Simulation summary

crystal & space group & system & measured & method & remark & result \\
\hline
Ag1 Cu2 Pd3 & #123 & point defect $\mathrm{Cu_{Pd}}^{0}$ (8-fold site), 24-atom simulation cell & - & rev-vdW-DF2 & - & density of states within about 0.4 eV of the Fermi level 0.759 states/eV per atom \\
LaSe2 & C2/m & - & LaSe2 (P21/c): band gap = 1.06 eV (film, optical transmission) & HSE06 & - & theoretical widest gap near the Fermi level 1.674 eV; theoretical gap between filled and empty levels 1.674 eV \\
La4 Sr1 & #139 & - & - & HSE06 & - & density of states within about 0.4 eV of the Fermi level 1.243 states/eV per atom \\
ordered Ta$_{0.6}$Nb$_{0.4}$N & #187 & point defect $\mathrm{C_{N}}$ (next to 6 Nb), x_C = 20% & - & OFR2 & - & density of states within about 0.4 eV of the Fermi level 0.315 states/eV per atom \\
Ag1 Hg1 P1 S4 & #82 & - & Ag1 Hg1 P1 S4 (Pc): band gap = 2.63 eV (optical band gap) & HSE12 & - & theoretical band gap 2.84 eV \\
scheelite gadolinium vanadate & - & - & - & r2SCAN & - & largest spin moment on one atom 6.751 μB \\
thortveitite-type scandium pyrogermanate & #12 & (110) facet, 5.1-Å-thick slab & - & HSE06 & - & ionization energy 8.27 eV \\
Cd3Zn2Te5 & Cm & (010) surface, 4.5 Å film & Zn0.40Cd0.60Te (alloy, F-43m): band gap = 1.84 eV (film, 4.5 K, exciton photoluminescence plus binding energy) & PBEsol & - & theoretical smallest direct gap 2.120 eV \\
Au1 Cs2 O4 Pd1 & #38 & (010) facet, 5.2-Å-thick slab & - & BLYP & - & density of states within about 0.2 eV of the Fermi level 0.745 states/eV per atom \\
Ag1 Au8 Zn6 & - & slab cut parallel to the (0001) plane, ~11 Å thick, indexed on the ordered crystal's axes, outermost Au replaced by Pd & - & WC & - & theoretical band gap 0.00 eV \\
Ga2Al2N3As & P1 & S substituting for As (next to 1 Al and 3 Ga), 1 in 4 & - & r²SCAN+D3(BJ)-ATM & - & density of states within about 0.4 eV of the Fermi level 0.081 states/eV per atom \\
Co3 Ga1 & #225 & point defect $\mathrm{Ir_{Co}}$ (next to 8 Co), 1/24 substitution & - & r2SCAN & - & lattice constant a 5.696 Å; mean distance from the doped site to its 8 nearest neighbours 2.518 Å; change in volume per atom 1.429 % \\
Au4 Pd3 & #71 & - & - & HSE06 & - & theoretical band gap 0.00 eV \\
Ag5 Sn1 & - & slab cut parallel to the (010) plane, thickness ≈ 9 Å, indexed as {110} in the underlying cubic cell, Cu substituted for the outermost Ag & - & HSE06 & - & density of states within about 0.2 eV of the Fermi level 0.183 states/eV per atom \\
BiGaO3 & Pmc21 & - & - & MACE-MPA-0+D3(BJ) (machine-learned potential) & without LO-TO splitting & highest zone-center phonon 626 cm⁻¹ \\
Mo2 Pt12 W1 & #87 & - & - & PBEsol & - & density of states within about 0.4 eV of the Fermi level 0.861 states/eV per atom; energy of mixing from MoPt4 and WPt4 in the I4/m structure -0.249 meV/atom \\
In6P5Sb & P3m1 & neutral In vacancy (site 4 of 6), 36-atom cell, from the pure elements & - & SCAN+rVV10 & doubtful: it includes the strain energy of another functional's geometry & formation energy 4.31 eV \\
Ti4V2C3N3 & P3m1 & neutral C-on-N antisite (site 2 of 3), 48-atom cell & - & r2SCAN & doubtful: the cells may differ in a second way, such as a distortion that only some of them made, so their differences needn't come from the stated change & largest shift of a host atom 0.075 Å \\
Mg3 Pt1 Si2 Y3 & #189 & (10-10) facet, 6.2-Å-thick slab & - & HISS+SOC & - & density of states within about 0.2 eV of the Fermi level 0.284 states/eV per atom \\
As2 Ni7 Te1 & #139 & point defect $\mathrm{Zn_{Ni}}$ (12-fold site), x_Zn = 7.14% & - & r2SCAN & - & density of states within about 0.4 eV of the Fermi level 0.705 states/eV per atom \\
Al2 Co4 Nb1 Ti1 & #115 & - & - & r²SCAN+rVV10 & - & density of states within about 0.4 eV of the Fermi level 0.767 states/eV per atom \\
MgCdTeSe & Cc & - & - & r²SCAN+D3(BJ)+SOC & - & electron effective mass 0.16 electron masses \\
WC-type hafnium monosulfide & #187 & - & - & r²SCAN+SOC & - & density of states within about 0.2 eV of the Fermi level 0.067 states/eV per atom \\
Al$_2$Se$_3$ (aluminium selenide) & - & slab cut parallel to the (110) plane, around 7 Å in thickness & - & mBEEF & - & theoretical smallest direct gap 3.258 eV \\
In2 Ir3 V1 & #123 & (110) facet, 8.2-Å-thick slab & - & LDA & - & work function 4.91 eV \\
Hf1 N5 Nb1 Zr3 & #44 & (010) facet, 9.0-Å-thick slab & - & PBEsol & - & density of states within about 0.2 eV of the Fermi level 0.313 states/eV per atom \\
Ag5 Cu3 & #123 & point defect $\mathrm{Au_{Ag}}$ (site 2 of 3), 1/20 substitution & - & SevenNet-l3i5 (machine-learned potential) & - & substitution energy -0.25 eV \\
Al5 Ni3 Ru2 & #65 & - & - & PBEsol & without LO-TO splitting & highest zone-center phonon 396 cm⁻¹ \\
MnO$_2$ (manganese dioxide) & - & slab cut parallel to the (001) plane, ≈10 Å thick, O → Se substitution at the outermost O sites & - & r2SCAN & - & theoretical band gap 0.00 eV \\
Cl6 Rb1 Sc1 Tl2 & #146 & point defect $\mathrm{Zn_{Tl}}$ (site 1 of 2), x_Zn = 25% & - & DD-r²SCANH & - & theoretical gap between filled and empty levels 2.422 eV; net spin moment of the cell 1 μB; largest spin moment on one atom 0.356 μB \\
Cr3Si-type Nb$_3$Rh & - & point defect $\mathrm{Sn_{Rh}}$, 1/8 substitution & - & PBEsol & - & density of states within about 0.4 eV of the Fermi level 0.930 states/eV per atom \\
In1 Sn3 & #194 & - & - & r2SCAN & - & density of states within about 0.2 eV of the Fermi level 0.508 states/eV per atom \\